DFT results

formula; space group; case; functional; remark; result; observed
NaLi2CuS2; P-6m2; -; DFT (PBEsol); -; average volume per atom 15.1 Å³/atom; -
InGaSSe; P-6m2; -; r2SCAN+D4+SOC; -; ΔHf -0.72 eV per atom; -
Ti2SrPbO6; P4mm; -; GW (G0W0@PBE); -; calculated minimum vertical band gap 3.943 eV; -
InTlSSe; P4/mmm; at 2 GPa; revTPSS; -; "electronic density of states near the Fermi level (within about 0.2 eV) 0.465 states/eV per atom; Fermi velocity averaged over the Fermi surface 7.619 10⁵ m/s"; -
SbVSe4; -; sheet; hybrid DFT (HSE06); not the ground state; net spin moment 0.24 μ_B/atom; -
Ni9PtFeMn; P4mm; -; DFT (PBE); doubtful: it includes the strain energy of another functional's geometry; ΔHf -0.07 eV per atom; -
ScInCu2O4; P-3m1; -; PBE0; -; calculated energy gap 2.92 eV; -
β-silver sulfide iodide; -; -; mBJ; -; calculated energy gap 1.64 eV; optical gap = 1.11 eV (β, 298 K, annealed, photoacoustic spectroscopy)
RuZrN2; P4/mmm; -; MACE-MPA-0 (machine-learned potential); -; "elastic stiffness c44 44.18 GPa; VRH Poisson's ratio 0.382; longitudinal wave velocity of the polycrystalline aggregate 6.720 km/s; transverse acoustic velocity vT in polycrystalline form 2.933 km/s; elastic-constant Debye temperature TD 442.0 K"; -
Fe4PtNi3; Cmmm; -; MACE-MPA-0 (machine-learned potential); -; lowest zone-centre optic mode frequency (negative when imaginary) 108.7 cm-1; -
Al3ScO6; Cm; -; PBE0; -; calculated energy gap 6.85 eV; -
Mg5ZnS6; C2/m; -; DFT (r2SCAN); -; calculated minimum vertical band gap 2.766 eV; -
TiGeSi4N8; F-43m; -; DFT (PBEsol); -; "lowest zone-centre optic mode frequency (negative when imaginary) 261.3 cm-1; ε∞ (isotropic average) 6.818; polarization-averaged long-wavelength refractive index 2.611; signed birefringence (nε − nω) 0.000"; -
TiMg4SiO8; F-43m; -; DFT (PBEsol); -; "mh* (harmonic average over directions) 2.165 m0; GH 94.36 GPa; polycrystalline Young's modulus (Hill) 239.0 GPa; elastic stiffness c11 281.3 GPa; elastic stiffness c12 115.4 GPa"; -
Ni3Pt; C2/m; non-spin-polarized; PW91; doubtful: it includes the strain energy of another functional's geometry; E − E(FM start) 53.97 meV per Ni atom; -
ordered Mg0.5Zn0.5O; P3m1; +0.8% biaxial strain parallel to (0001); MACE-MPA-0 (machine-learned potential); -; average volume per atom 12.4 Å³/atom; -
PbSi; I-4m2; -; rSCAN; -; ΔHf 0.62 eV per atom; -
K3Bi (potassium bismuthide); Fm-3m; at 2 GPa; DFT (PBE); doubtful; mh* (harmonic average over directions) 0.262 m0; -
AlIn2AsSb2; P3m1; -; PBEsol+D3(BJ); -; average volume per atom 29.4 Å³/atom; -
anatase hafnium oxide; I41/amd; -; r2SCAN+D3(BJ); -; E − E(P42/nmc) 9.10 meV atom⁻¹; -
Cu5Ag2Co; P3m1; uniaxially strained by -2.25% along [1-100], zero transverse strain; DFT (PBE); -; net spin moment 0.20 μ_B/atom; -
cubic potassium tantalate; -; (001)-plane biaxial strain: -3%, cell clamped out of plane; PET-OMat-S (machine-learned potential); without LO-TO splitting; highest Γ-point phonon frequency 629 cm-1; unstrained KTaO3 (Pm-3m): highest zone-centre phonon = 546 cm⁻¹ (single crystal, 300 K, hyper-Raman scattering)
ZnSiO3; R3c; -; PET-OMat-S (machine-learned potential); -; average volume per atom 8.7 Å³/atom; ZnSiO3 (C2/c): volume = 11.05 Å³/atom (diffraction)
In2AuNi3; I4mm; -; DFT (PBEsol); -; electronic density of states near the Fermi level (within about 0.2 eV) 0.660 states/eV per atom; -
delafossite LaCuO2; R-3m; +0.75% biaxial strain in the (0001) plane; HSE06+D3(BJ); doubtful: the step to a band edge, which was taken from another method's bands, may not hold here; calculated minimum vertical band gap 4.106 eV; -
SnHfO4; Cmmm; +2.4% biaxial strain parallel to (001); CHGNet 0.3.0+D3(BJ) (machine-learned potential); without LO-TO splitting; highest Γ-point phonon frequency 669 cm-1; -
CaCeFe2O6; R32; at 2 GPa; PBEsol+U; -; net spin moment 1.00 μ_B/atom; -
WS2 (tungsten disulfide); P63/mmc; -; DFT-LDA; -; mh* (harmonic average over directions) 0.631 m0; WS2 (single layer, P63/mmc): hole mass = 0.4 m_e (monolayer, film, 110 K, ARPES)
ordered Si0.625Ge0.375; P-43m; at 0.5 GPa; PET-MAD-S 1.6 (machine-learned potential); without LO-TO splitting; highest Γ-point phonon frequency 470 cm-1; -
Li3KH8N4; I-4; same cell size and shape as AgLi3H8N4; DFT (PBEsol); -; electron effective mass m* 0.53 m0; -
NaFeO2 (sodium ferrite); R-3m; non-spin-polarized; rSCAN; doubtful: it includes the strain energy of another functional's geometry; energy relative to the ferromagnetically initialized state 200.9 meV per Fe atom; -
Fe7Co4Ni3; Pm; +0.75% shear strain between [001] and [010]; DFT (PBEsol); -; "average distance from each atom to its closest neighbor 2.456 Å; shortest Ni–neighbor distance in the first coordination shell 2.458 Å; longest Ni–neighbour distance in the first coordination sphere 2.513 Å"; -